Computed values

According to RPBE, the (10-10) WC-type NbN surface has an E_ads(H) from RPBE of -0.88 eV.
At the r2SCAN+rVV10 level, Cs2Ca6Au2SnSb3 in P4mm, #99 shows a mean atomic volume of 32.6 Å^3/atom.
Experiment gives MgZn2O3 (alloy, P63mc) a band gap of 3.99 eV (film, optical transmission). According to HSE06 hybrid DFT, MgZn2O3 in Immm has a theoretical E_g (direct) of 4.31 eV.
According to r2SCAN meta-GGA, ZrTa8Ni18 in I4/mmm, #139 has a spin polarization of the current (negative for minority spin) of 0.00 %, a smallest principal value of the plasma frequency tensor of 3.53 eV, a largest principal plasma frequency of 3.87 eV, a resistivity–mean free path product of 15.7 10⁻¹⁶ Ω m², a ρ × λ (best axis) of 14.8 10⁻¹⁶ Ω m² and a resistivity scaling figure of merit ρ_0 × λ (worst axis) of 17.7 10⁻¹⁶ Ω m².
Experiment gives Ni3Sb (δ, Pmmn) a formation enthalpy of -75.3 kJ/mol. According to r2SCAN meta-GGA, Ni3Sb in P-4m2, #115 has a formation enthalpy of -0.01 eV per atom.
At the the study of a defect (r2SCAN, against HSE06's band edges) level, H at an interstitial site (H_i) in BeGeP2 in Pna21, #33 shows a formation energy of the defect with the Fermi level at mid-gap, under growth conditions that favour it of 2.00 eV.
At the r2SCAN+U level, Cu5AuGe5BO18 in P1, #1 shows a K_0 of 75 GPa.
At the r2SCAN meta-GGA level, MgPdTeO6 in P312, #149 shows a ρ_calc of 5.82 g/cm³, a decomposition energy (negative if stable) of -12 meV per atom and a cohesive energy of 4.14 eV per atom.